With PBEsol, we obtain for Ag1 Co1 (P-6m2, No. 187) (-2.4% [1-100] uniaxial strain) a density of states within about 0.2 eV of the Fermi level of 1.172 states/eV per atom, a mean Fermi velocity of 2.965 10⁵ m/s, a spin polarisation near the Fermi level of -75.03 %, a largest spin moment on one atom of 1.788 μB, an energy relative to the unstrained cell of 4.382 meV/atom and a uniaxial stress, positive in tension of -3.787 GPa.
Calculations on MgZnSSe (R3m) with PET-OMAD-S (machine-learned potential) yield a volume of 22.5 Å³ per atom.
Calculations on γ-TiCu (P4/nmm) (+1.6% uniaxial strain along [100]) with LDA (VWN) yield a density of states within about 0.2 eV of the Fermi level of 0.631 states/eV per atom and a mean Fermi velocity of 3.768 10⁵ m/s.
Calculations on Mn1 Pt1 Te2 (P-3m1, No. 164) with PBE yield a net moment of 0.92 μB per atom.
With MACE-MPA-0 (machine-learned potential), we obtain for Cu1 Ni5 Sb2 (Amm2, No. 38) a lowest optical phonon at the zone centre (negative if imaginary) of 84.60 cm⁻¹.
Calculations on Al1 C1 Cr1 Ta1 (P-3m1, No. 164) (at a pressure of 10 GPa) with r2SCAN yield a volume of 12.1 Å³ per atom.
With PBEsol, we obtain for As2 Mg1 Sn1 (I-42d, No. 122) (lattice parameters set to MgGeAs2 values) a shear modulus (Hill average) of 16.32 GPa, a Young's modulus (Hill average) of 45.81 GPa, an elastic constant C11 of 99.93 GPa, an elastic constant C12 of 71.41 GPa and an elastic constant C13 of 74.15 GPa.
With PBEsol, we obtain for Cu6 Mo1 S8 Sn1 (Pm, No. 6) (under biaxial strain of -1% in the (001) plane) an energy relative to the unstrained cell of 1.494 meV/atom and a mean in-plane stress, positive in tension of -1.208 GPa.
With PBEsol, we obtain for PbSnCdSe3 (I4mm) an energy of formation of -0.46 eV per atom.
Calculations on Mg3 P2 (P-3m1, No. 164) with PBE yield an elastic constant C13 of 30.70 GPa, an elastic constant C33 of 99.30 GPa, an elastic constant C44 of 31.44 GPa, a Poisson's ratio (Hill average) of 0.296, a longitudinal speed of sound in a polycrystal of 6.602 km/s and a transverse speed of sound in a polycrystal of 3.556 km/s.
With r2SCAN+D3(BJ), we obtain for Cu1 Ga1 I4 (P2/m, No. 10) (at a pressure of 4.5 GPa) a lattice constant a of 6.256 Å, a lattice constant b of 3.886 Å, a lattice constant c of 6.699 Å, a density of 6.534 g/cm³, a mean distance to the nearest neighbour of 2.738 Å and a shortest distance from Cu to its first shell of neighbours of 2.748 Å.
Calculations on GeSi4C5 (Cm) (on the lattice of SnSi4C5) with PBE yield a calculated smallest direct gap of 2.045 eV.
With MACE-MPA-0 (machine-learned potential), we obtain for Ge1 Ir3 Pd1 Si1 (Pmma, No. 51) (remark: without LO-TO splitting) a top optical phonon of 356 cm⁻¹.
Calculations on Ge2 Lu2 O5 (P-3m1, No. 164) (at a pressure of 2 GPa) with r2SCAN yield a calculated band gap of 0.95 eV.
Calculations on BaSrRu2O6 (Amm2) (+2.4% biaxial strain in the (001) plane) with revTPSS yield a density of states within about 0.2 eV of the Fermi level of 0.587 states/eV per atom.
Calculations on rocksalt TiN (Fm-3m, No. 225) with r2SCAN yield a bulk modulus of 300 GPa. Experimentally, it has a bulk modulus of 277 GPa.
With SevenNet-0 (machine-learned potential), we obtain for N3 V1 W2 (C2/m, No. 12) (remark: doubtful: it relaxed to a cell whose proportions differ from the given one's by over 8%) a volume of 9.9 Å³ per atom.
Calculations on zincblende CdSe (under biaxial strain of +2% in the (001) plane) with PBE yield a lowest optical phonon at the zone centre (negative if imaginary) of 151.5 cm⁻¹.
Calculations on B2 CuZr with PET-OMat-S (machine-learned potential) yield a volume of 17.4 Å³ per atom.
Calculations on Zn3SeTe2 (P3m1) (-1% biaxial strain in the (0001) plane) with PBEsol yield a volume of 25.7 Å³ per atom.
Calculations on C (R-3m, No. 166) (under biaxial strain of -1.6% in the (0001) plane) with rev-vdW-DF2 yield a volume of 8.7 Å³ per atom. When unstrained C (Fd-3m) is measured, the volume is 5.67 Å³/atom (293 K, diffraction).
Calculations on Al1 In3 Sb4 (Pmm2, No. 25) (under biaxial strain of +0.75% in the (100) plane) with PBEsol yield an energy relative to the unstrained cell of 0.691 meV/atom and a mean in-plane stress, positive in tension of 0.611 GPa.
With PBE, we obtain for Mo1 N2 Nb1 (P-6m2, No. 187) (at a pressure of 5 GPa) a volume of 10.4 Å³ per atom.
With r2SCAN, we obtain for MnP-type NiSi (uniaxial ε_[001] = +2.4%, ε⊥ = 0) (remark: without LO-TO splitting) a top optical phonon of 402 cm⁻¹. When NiSi (Pnma) is measured, the highest zone-centre phonon is 398 cm⁻¹ (film, Raman scattering at room temperature).